Computed values

| compound | space group | method | cell volume per atom [Å³ per atom] | measured |
|---|---|---|---|---|
| S1 Se2 Te2 Zn5 | I-4m2 | r2SCAN | 24.3 | - |
| Co1 Mo1 Ru5 Ta1 | I4mm | r2SCAN | 13.9 | - |
| O8 U3 | P-31m | r2SCAN | 13.5 | volume = 15.12 Å³/atom (diffraction) |
| Fe4 Os1 Ru3 Sn4 Zr4 | P-43m | PET-OMat-S (machine-learned potential) | 16.2 | - |
| C2 Ta2 Ti1 | C2/c | r2SCAN | 12.7 | - |
| F8 Ga2 Ti1 | C2/m | PBEsol | 13.5 | - |
| Cd2HfTiO6 | R3 | MACE-MPA-0 (machine-learned potential) | 12.9 | - |
| Al2 Cu1 Pt1 Ti2 | P-6m2 | PBEsol | 14.7 | - |
| Hf1 In1 Ir2 | I4/mmm | r2SCAN | 16.9 | - |
| Bi1 Cu4 In3 | Pmm2 | MACE-MPA-0 (machine-learned potential) | 19.9 | - |
| Hf12Ir3Pt | Fm-3 | PBEsol | 18.7 | - |
| BaPdSbO6 | P312 | MACE-MPA-0 (machine-learned potential) | 16.2 | - |